r²SCAN predicts that Sb incorporated on the Ge sublattice in monoclinic La₃GeSe₂ [C2/m] (sublattice concentration 1/5) has a substitution energy of -0.64 eV. BEEF-vdW gives the (10-10) surface of YSc2S3 [P-3m1] (12.9 Å film) a work function of 3.93 eV. GGA-PBEsol gives a (010)-oriented surface of orthorhombic Zr₃TiVN₅ (zirconium titanium vanadium nitride) [Imm2] (6.7-Å-thick slab) (remark: not the ground state) a density of states within about 0.2 eV of the Fermi level of 0.546 states/eV per atom and a largest spin moment on one atom of 0.000 μB. GGA-PBEsol gives the (10-10) surface of YCu3Ga2 [P63/mmc] (10.6 Å film) a density of states within about 0.2 eV of the Fermi level of 0.483 states/eV per atom. HISS predicts that trigonal ordered Cs₀.₅Rb₀.₅CdP(112̄0) surface [P3̄m1] (6.6-Å-thick slab) has a calculated band gap of 1.53 eV. HSE gives a (001)-oriented surface of tetragonal IrIn₂O₆ (iridium indium oxide) [P4₂/mnm] (4.9-Å-thick slab) (remark: doubtful) an electron affinity of 4.56 eV. MGGAC gives LiCdPSe4 [I-4] a hole mass (harmonic mean over directions) of 0.940 m_e. optB88-vdW gives I incorporated on the Se sublattice (site 1 of 3) in monoclinic BaYBSe₄ [P2₁/m] (sublattice concentration 1/16) (remark: doubtful: it includes the strain energy of another functional's geometry) a substitution energy of 0.57 eV. r²SCAN gives In incorporated on the Cd sublattice (site 3 of 4) in tetragonal ordered Cd₀.₈₇₅Zn₀.₁₂₅O [P4/mmm] (sublattice concentration 1/14) a density of states within about 0.4 eV of the Fermi level of 0.038 states/eV per atom. GGA-PBEsol predicts that the (11-20) surface of YHfP2 [R-3m] (7.6 Å film) has a work function of 3.82 eV. HSE predicts that monoclinic ordered Ga₀.₈Al₀.₂P₀.₈Sb₀.₂(010) surface [Cm] (3.9-Å-thick slab) has a surface energy of 0.58 J/m2. mTASK predicts that a (101̄0)-oriented film of Mg-Ir-Sn compound MgIr₂Sn₂ (thickness t ≈ 12 Å (ordered-cell indices), Pt substitution at the outermost Ir sites) has a calculated band gap of 0.00 eV. MACE-MPA-0 (machine-learned potential) predicts that rhombohedral Ti-Ta-Mo compound Ti₂TaMo₂(0001) surface [R3̄m] (13.9-Å-thick slab) has a surface energy of 2.26 J/m2. HSE gives monoclinic ordered Cd₀.₅Hg₀.₅S₀.₂₅Te₀.₇₅(010) surface [Cm] (4.5-Å-thick slab) an electron affinity of 3.48 eV. PET-OMAD-S+D3(BJ) (machine-learned potential) gives Se incorporated on the As sublattice (site 2 of 6) in monoclinic In₄Ga₃As₆Sb [Cm] (sublattice concentration 1/18) a substitution energy of -0.46 eV. BEEF-vdW predicts that Ge incorporated on the Ga sublattice in tetragonal Mn-Ir-Ga compound Mn₂IrGa [P4/mmm] (sublattice concentration 1/8) (remark: not the ground state) has a net spin moment of the cell of 42.05 μB and a largest spin moment on one atom of 2.493 μB. vdW-DF-cx predicts that In3Si3PTe8 [P1] (middle pair) (remark: doubtful: the moment doesn't fit the electron count, so bands are partly filled on this k-mesh) has a net spin moment of the cell of 0.742 μB and a largest spin moment on one atom of 0.043 μB. r²SCAN gives a (110)-oriented surface of tetragonal WVO₄ (tungsten vanadium oxide) [I4₁md] (9.4-Å-thick slab) a surface energy of 1.19 J/m2. r²SCAN+D3(BJ) predicts that a neutral Hf-site vacancy (site 4 of 4) in trigonal ordered HfSe₁.₇₅Te₀.₂₅ [P3m1] (supercell of 36 atoms) has a mean outward shift of the defect site's first shell of neighbours of -0.087 Å and a largest shift of a host atom of 0.198 Å. OFR2 gives Hf incorporated on the Ta sublattice (site 2 of 2) in monoclinic Ta₂NbWSi₈ (tantalum niobium tungsten silicide) [P2/m] (sublattice concentration 1/8) (remark: doubtful: it includes the strain energy of another functional's geometry) a substitution energy of 0.40 eV. When Al0.6Ga0.4N (alloy, wurtzite, P63mc) is measured, the band gap is 4.72 eV (film, 295 K, optical transmission). r²SCAN gives the (001) surface of Ga2Al3N5 [C2/m] (9.2 Å film) a calculated band gap of 2.17 eV. r²SCAN+rVV10 gives Co substituting for Rh in Mg2RhBiO6 [R3] (1 in 4) (remark: doubtful: it includes the strain energy of another functional's geometry) a substitution energy of -0.38 eV. GGA-PBEsol gives tetragonal Mo-Cr compound MoCr₈(101) surface [I4/mmm] (5.4-Å-thick slab) a work function of 4.23 eV. GGA-PBEsol gives monoclinic AlB₂P₂As(100) surface [C2] (10.3-Å-thick slab) an electron affinity of 4.43 eV.